Formula & Symmetry & System & Method & Remark & Computed energy gap [eV] & measured \\
\hline
Al2BPAs2 & I-4m2 & - & PBE & - & 0.83 & - \\
barium nickel phosphide (BaNi$_{2}$P$_{2}$) & I4/mmm, No. 139 & (101) surface plane, 3.8 Å thin film & WC & - & 0.00 & bulk BaNi2P2 (122 type, I4/mmm): band gap 0 eV (a metal, no gap) \\
Al$_{2}$SeS & R3m, No. 160 & two-dimensional (2D) nanosheet, number of layers: 2 & r²SCAN+D3(BJ) & - & 2.04 & - \\
M-YTaO4 & C2/c & (010) surface, 16.6 Å film & PBE0@PBE & - & 6.21 & bulk YTaO4 (C2/c): optical gap 5.0 eV (single crystal, absorption edge from Tauc plots of polarized transmittance) \\
intermetallic ScAg$_{2}$ & I4/mmm, No. 139 & (001) surface plane, 17.9 Å thin film & LDA & - & 0.00 & - \\
PbBr2 & P63mc & sheet, 1 layer & GLLB-SC & - & 4.97 & bulk PbBr2 (Pnma): optical gap 3.93 eV (8 K, two-photon excitation spectroscopy) \\
Sn$_{2}$Ge$_{2}$TeSe$_{3}$ & Cm, No. 8 & - & HSE06 & - & 0.29 & - \\
wurtzite InN & P63mc & (10-10) surface, 9.3 Å film & PBE & - & 0.34 & bulk InN (P63mc): band gap 0.7 eV (300 K, direct) \\
Nb & Im-3m & (110) surface, 11.7 Å film & PBE & - & 0.00 & bulk Nb (Im-3m): band gap 0 eV (a metal, no gap) \\
CoRu & P4/mmm & - & WC & - & 0.00 & - \\
α-cristobalite SiO$_{2}$ & - & (001) surface plane, 7.1 Å thin film & HSEsol & - & 5.23 & bulk SiO2 (amorphous): band gap 9.3 eV (photoconductivity) \\
Fe & Fm-3m & (111) surface, 3.9 Å film & PBEsol & doubtful & 0.00 & bulk Fe (Im-3m): band gap 0 eV (a metal, no gap) \\
aluminum gallium sulfide (AlGaS$_{3}$) & R3c, No. 161 & - & mBJ & - & 2.44 & - \\
thallium indium gallium selenide (Tl$_{2}$InGaSe$_{4}$) & I$\bar{4}$2m, No. 121 & - & PBEsol & - & 0.36 & - \\
Bi2O2Te & I4/mmm & (101) surface, 3.8 Å film & PBE & - & 0.94 & - \\
MgZnSi2O6 & R3 & - & HSEsol & - & 6.23 & - \\
tungsten molybdenum selenide (WMoSe$_{4}$) & Pmmn, No. 59 & two-dimensional (2D) nanosheet, 1L & optB88-vdW & - & 1.44 & Mo0.5W0.5Se2 (monolayer, P63/mmc): optical gap 1.65 eV (monolayer, 12 K, photoluminescence) \\
indium gallium selenide (InGaSe$_{2}$) & C2/m, No. 12 & - & PBE & - & 0.66 & - \\
HfSiC$_{2}$ & P3m1, No. 156 & (11$\bar{2}$0) surface plane, 8.3 Å thin film & GLLB-SC & - & 2.49 & - \\
InAl2NP2 & P3m1 & (11-20) surface, 3.7 Å film & HSEsol & - & 2.81 & - \\
Al$_{6}$P$_{2}$As$_{3}$Sb & Cm, No. 8 & - & HSE06@PBE & - & 1.79 & - \\
mercury zinc telluride (Hg$_{2}$ZnTe$_{3}$) & Imm2, No. 44 & (010) surface plane, 6.9 Å thin film & PBE & - & 0.93 & - \\
Sn2GeSi11C2 & Cm & - & optB88-vdW & - & 0.00 & - \\
LiOH & P4/nmm & - & HSE06@PBE & - & 6.18 & - \\